Simulation summary

formula & symmetry & system & functional & remark & result & measured \\
\hline
diamond cubic silicon & Fd-3m & Ge interstitial defect, charge +1, spin 1/2, about C3v symmetry, nucleus: Si with 4 Si at 2.38 to 2.40 Å and 1 Ge at 2.71 Å, 2.71 Å from the atom with the most spin & PBEsol on HSE06 geometries & this charge is never the stable one; probably depends on the cell's size; the isotropic part lacks core polarization & ²⁹Si isotropic hyperfine coupling constant -116 MHz; ²⁹Si anisotropic hyperfine parameter b (with A∥ = a + 2b) 0.18 MHz & - \\
low-density a-InGaZnO4 (ρ = 5.53 g/cm³) & - & Ga atom (bonded to 4 O; 2.67 Å from the defect) at interstitial H (charge -1; as a hydroxyl; nearest metals Ga at 2.4 Å, Zn at 2.5 Å, Ga at 2.7 Å, In at 2.9 Å and Zn at 3.0 Å) & LAK on r2SCAN geometries & such values missed their lab check; a learned potential made the glass; metals trap two of the electrons, and in HSE06 such forms are almost never as stable as charge +1; includes a lasting rearrangement of the glass & gallium-71 quadrupolar coupling C_Q -16.4 MHz & - \\
gas-phase dissociative ionization e⁻ + HfCl2(NMe2)2 → HfCl2(NMe2)⁺ + NMe2 + 2 e⁻ & - & - & B2GP-PLYP-D3(BJ)//ωB97X-D3(BJ) & not checked against measurements & thermodynamic threshold energy at 0 K 11.01 eV & - \\
3C-SiC & F-43m & P on Si's site, charge +1 & r2SCAN meta-GGA & - & off-centre shift of phosphorus relative to the lattice site 0.00 Å & - \\
dangling bond on a Si atom back-bonded to three Si, near the interface between SiO2 and Si-strained Si0.75Ge0.25(001) & - & 0.8 Å into the Si0.75Ge0.25 from interface 2, total charge 0, reaction: Si-H + HF → Si-F + H2 & r2SCAN+rVV10 & one path at one site in one model; not checked against measurements & forward activation energy 1.42 eV; activation energy of the reverse reaction 1.77 eV; reaction energy ΔEr (EFS − EIS) -0.35 eV & - \\
gaseous P2 & - & name: diphosphorus & PBE0-D3(BJ)//ωB97X-D3(BJ) & not checked against measurements & adiabatic ionization energy (AIE) 10.33 eV; electron affinity (vertical) 0.58 eV; adiabatic electron affinity EA_ad 0.75 eV; vertical detachment energy (VDE) of the anion 0.82 eV & - \\
Ti-alloyed polar Pca2₁ HfO2 with Ti on 25% of cation sites & - & stress-free, one quasi-random Hf24Ti8O64 cell, uniform polarization reversal with the polar and spacer layers swapping roles & DFT (PBEsol) & the same calculation in r2SCAN+rVV10 missed its lab check; real films switch at far lower fields & forward intrinsic coercive field (maximum-slope estimate from the switching path) 9.1 MV/cm; intrinsic Ec from the steepest slope of the path (backward) 11.8 MV/cm & - \\
rocksalt MgO with 1 Mg replaced by Be in a supercell of 16 formula units & - & (111) film clamped to the lattice of NbN, space group Cm, pseudocubic axes a ≤ b ≤ c & DFT-LDA & not checked against measurements; includes local shifts around the defects & average polar displacement of Mg along a 0.018 Å; mean Mg polar displacement ⟨ub⟩ 0.023 Å; average polar displacement of Mg along c 0.023 Å; ionic polarisation using formal charges 13.9 μC/cm2 & - \\
Ta(N(CH3)2) adsorbed on Al-terminated Al3Ta(110) & - & - & rev-vdW-DF2 & - & d_min(Ta–Al), adsorbate Ta to surface Al 2.68 Å; tantalum–nitrogen bond length in the adsorbate 1.97 Å; carbon–nitrogen bond length in the adsorbate 1.46 Å & - \\
Ru(CH3)* + O* → Ru(CH2)* + OH* on Ru(0001) & - & - & harmonic transition-state theory on optB88-vdW//rev-vdW-DF2 & the same calculation in rev-vdW-DF2 missed its lab check on barriers & log10 of the forward rate coefficient in s⁻¹ per surface site at 200 °C, for unit coverages of the reactants -3.3; log10 of the forward rate coefficient in s⁻¹ per surface site at 300 °C, for unit coverages of the reactants -0.7; log10 of the forward rate coefficient in s⁻¹ per surface site at 400 °C, for unit coverages of the reactants 1.1; log₁₀(k_−1/s⁻¹), reverse step, per site with θ = 1 for each reacting adsorbate, T = 300 °C 6.5 & - \\
beta-Si3N4 & P63/m & C on N's site, on the 2c site with 3 Si neighbours at a mean 1.73 Å & r2SCAN meta-GGA & - & net atomic charge of C from Bader analysis, defect charge state +1 -1.86 e; net atomic charge of C from Bader analysis, defect charge state 0 -2.34 e; net atomic charge of C from Bader analysis, defect charge state -1 -2.92 e & - \\
rupture of the Si–N linkage upon NH2O⁻ attack on Si(NHSiH3)2(OH)–NHSiH3 (a molecular model of silicon nitride) in aqueous media & - & 3 further explicit waters, etchant at 1 mol/L, associative path & ωB97M-V/SMD//B3LYP-D4 & this method missed its lab check & ΔG of the reactant complex vs. separated reactants (25 °C) -15.6 kJ mol⁻¹; Gibbs free energy of the first transition state (Si-O bond formation) relative to the separated reactants at 25 °C 27.2 kJ mol⁻¹; relative Gibbs energy of intermediate 1 (adduct, 25 °C, separated reactants = 0) 11.0 kJ mol⁻¹; ΔG(separated reactants → TS2) at 25 °C (H transfer) 30.8 kJ mol⁻¹; ΔG(IM2) relative to isolated reactants (adduct, T = 25 °C) 29.2 kJ mol⁻¹; Gibbs energy ΔG of the Si–N bond-breaking transition state TS3 at 25 °C referenced to infinitely separated reactants 33.3 kJ mol⁻¹ & - \\
HZO (HfZrO4) & Cmmm & C dopant on a Hf site & HSE06 hybrid DFT & a further charge may be stable & lower limit of the stable charge states -2 e & - \\
a-Ta2O5 functionalized with OH at 4.7 groups/nm² & - & surface O atom (bonded to 2 Ta, and to Ti of the adsorbate; 1.7 Å below the adsorbate-free surface's top heavy atom) beside the adsorbed product of the step O-H* + Ti(NMe2)4 → O-Ti(NMe2)3* + HNMe2, coverage 0.79 per nm² & r2SCAN+rVV10 & one small patch, and a learned potential made the glass; the surface is metastable, as it has a lower form; the product may have lower forms & d_min(O–Ta) 2.00 Å; d_max(O–Ta) 2.08 Å; O–Ti bond length to the adsorbate 2.08 Å & - \\
NbNi3 & Pmmn & axes a < c < b & r2SCAN meta-GGA & - & cell length a 4.215 Å; length of lattice vector b 5.064 Å; c-axis length 4.511 Å & a = 4.26, b = 5.116, c = 4.565 Å (diffraction, on the paper's own axes) \\
wurtzite AlN & P63mc & Zn on Al's site next to interstitial H, in its lowest form at each charge & HSE06 hybrid DFT & a charge isn't stable at this strain; not checked against measurements & thermodynamic transition level ε(+1/0) relative to the valence band maximum under +2% biaxial strain in the (001) plane -0.074 eV & - \\